Calculated properties

formula; symmetry; system; theory; remark; ionization potential [eV]; experimental value
(11-20) TlAlPAs surface; P3m1; 4.1 Å film; optB86b-vdW; -; 5.59; -
ZnGeN2; R3m; (11-20) surface, 6.4 Å film; r²SCANh; -; 6.17; -
ordered Mg0.25Cd0.75I2; -; two-dimensional structure; revTPSS; -; 6.53; -
3R-molybdenum(IV) sulfide; R3m; two-dimensional structure, 2 layers; r²SCAN+rVV10; doubtful; 5.62; MoS2 (2H monolayer, P63/mmc): ionisation energy = 6.02 eV (monolayer, UPS)
Sn3S2Se4; Cm; two-dimensional structure, 1 layer; DFT-LDA; doubtful; 6.00; -
hafnium molybdenum nitride (HfMoN2); P-6m2; (11-20) facet, 4.4 Å film; DFT (PBE); -; 3.52; -
(0001) rhombohedral cadmium metastannate surface; -; 5.0 Å film; DFT (PBE); -; 6.06; -
(001) diamond cubic tin surface; -; 6.5 Å film, hydrogen-capped; DFT (PBE); -; 4.94; -
gallium aluminum oxide (GaAlO3); -; (0001)-cut slab, about 9 Å thick, with Bi for the outermost Ga; HSE06@PBE; -; 5.67; -
(110) ordered Ga0.5Al0.5N surface; P4/mmm; 6.2 Å film; PBE0@PBE; -; 5.40; -
boron nitride; Fmm2; two-dimensional structure, 3 layers; r²SCAN+rVV10; -; 5.94; -
chalcopyrite BeSiAs2; I-42d; (110) surface, 3.8 Å film; WC; -; 5.64; -
Bi3SbTe6; Pm; two-dimensional structure, 2 layers; PBE+D3; doubtful; 4.24; -
AlSb; F-43m; (110) surface, 4.4 Å film; DFT-LDA; -; 5.36; ionisation energy = 5.22 eV (single crystal, (110) face, 2e+17 carriers per cm³, 300 K, p-type, photoemission threshold)
SnGe; P3m1; (11-20) surface, 6.5 Å film, hydrogen-capped; DFT-LDA; -; 4.77; -
(0001) A-gadolinium(III) oxide surface; -; 5.8 Å film; DFT (PBEsol); -; 5.86; -
(11-20) InAlPSb surface; R3m; 4.2 Å film; DFT (PBEsol); -; 5.26; -
Ga2TeSe; P-3m1; sheet, 2 layers; optB86b-vdW; -; 5.51; -
(11-20) silver gallium oxide surface; P3m1; 6.3 Å film; DFT (PBE); -; 6.10; -
calcium cadmium fluoride (CaCdF4); Pmmn; (100) facet, 5.8 Å film; PBEsol+D3; -; 6.56; -
(11-20) KTiPBr surface; R3m; 5.7 Å film; DFT-LDA; doubtful: the cells may differ in a second way, such as a distortion that only some of them made, so their differences needn't come from the stated change; 3.63; -
(110) chalcopyrite magnesium silicon nitride surface; -; 6.5 Å film; HSE06@PBE; -; 6.15; -
In2PAs; I-42d; (110) surface, 4.3 Å film; optB88-vdW; -; 5.29; -
Ta2O5; Pmmn; (010) surface, 19.5 Å film; DFT (PBEsol); -; 5.64; -
antimony(III) selenide; -; substitutional iodine on the selenium site (site 1 of 3) in a sheet, 5.56% I; DFT-LDA; doubtful; 4.62; -
CuPt-ordered InGaAs2; R3m; (11-20) surface, 6.2 Å film; DFT (PBEsol); -; 4.98; -
orthorhombic tridymite (silicon dioxide); C2221; (110) facet, 4.4 Å film; PBEsol+D3(BJ); -; 8.41; SiO2 (amorphous): ionisation energy = 9.4 eV
Sc2Se2Te; R-3m; two-dimensional structure, 2 layers; r2SCAN meta-GGA; -; 6.04; -
(11-20) ordered GaP0.4As0.6 surface; R3m; 3.9 Å film; DFT (PBEsol); -; 5.35; -
SbAsI6; R3; two-dimensional structure, 1 layer; PBE0@PBE; -; 6.81; -
Sn2Pt2Se5S3; -; sheet; DFT (PBEsol); doubtful; 5.46; -
(100) orthorhombic calcium zirconium oxide surface; Pnma; 5.8 Å film; DFT (PBE); -; 5.57; -